First-principles data

Formula & Symmetry & Case & Theory & Remark & Calculated band gap [eV] & measured \\
\hline
InAl4Sb5 & I-4m2 & - & HSE06 hybrid DFT & - & 1.63 & - \\
alpha-V$_{2}$O$_{5}$(100) slab & - & 3.5 Å thick film & HSE06 hybrid DFT & - & 4.52 & bulk V2O5 (orthorhombic layered (Pmmn)): optical gap 2.3 eV (single crystal, 300 K, transmission EELS) \\
VCoGe & Pnma & (010) surface, 7.3 Å film & DFT (PBEsol) & - & 0.00 & - \\
MoAl4 & I4/m & - & HSE06 hybrid DFT & - & 0.00 & - \\
Zn$_{3}$SSe$_{2}$(100) slab & I-4m2 & 5.9 Å thick film & HSE06 hybrid DFT & - & 3.03 & - \\
Nb$_{2}$NiGe$_{2}$(100) slab & C2/m & 12.8 Å thick film & HSE06 hybrid DFT & - & 0.00 & - \\
HfZrCSb(11-20) slab & P-3m1 & 5.1 Å thick film & r2SCAN meta-GGA & - & 0.00 & - \\
Pd$_{2}$Ag$_{7}$(0001) slab & P-31m & 20.8 Å thick film & MS1 & - & 0.00 & - \\
ScNiCu(100) slab & Cmcm & 5.9 Å thick film & r2SCAN meta-GGA & - & 0.00 & - \\
RhPt2Pd8 & C2/m & - & r2SCAN+SOC & - & 0.00 & - \\
CsCl-type ScAg(110) slab & - & 9.6 Å thick film & r2SCAN meta-GGA & - & 0.00 & - \\
CaRu$_{4}$Ge$_{6}$ & I-42m & - & HSE06 hybrid DFT & - & 0.00 & - \\
ScIr$_{2}$Ga$_{4}$ & R-3m & - & HSE06 hybrid DFT & - & 0.00 & - \\
V$_{3}$Ru(110) slab & Fm-3m & 8.4 Å thick film & HISS & - & 0.00 & - \\
SrAuSn & P-6m2 & - & HSE06 hybrid DFT & - & 0.00 & - \\
Sc4FeGa & - & (010) film, about 12 Å thick (on the ordered crystal's own axes) & MS-PBEl & - & 0.00 & - \\
Fe$_{5}$PtPd$_{3}$Ni(110) slab & P4mm & 7.5 Å thick film & HSE06 hybrid DFT & - & 0.00 & - \\
CuGe2P3 & Cc & - & DFT (PBEsol) & - & 0.00 & CuGe2P3 (phase not stated): band gap 0.9 eV (298 K) \\
CsRbPdSe$_{2}$(100) slab & Imm2 & 3.8 Å thick film & HISS & - & 1.66 & - \\
Sn$_{4}$PtS$_{3}$Se$_{7}$ & Cm & atomically thin sheet, 2L & HISS & - & 1.69 & - \\
In$_{6}$NP$_{3}$As$_{2}$ & Cm & - & DFT-LDA & - & 0.00 & - \\
TlSe-type KInS$_{2}$(101) slab & - & 12.6 Å thick film & HSE06 hybrid DFT & - & 3.20 & - \\
RbKAg2Te2 & P-3m1 & - & HSE06 hybrid DFT & - & 1.29 & - \\
MgY$_{2}$CoO$_{6}$ & R-3 & - & HSE06 hybrid DFT & doubtful & 2.63 & - \\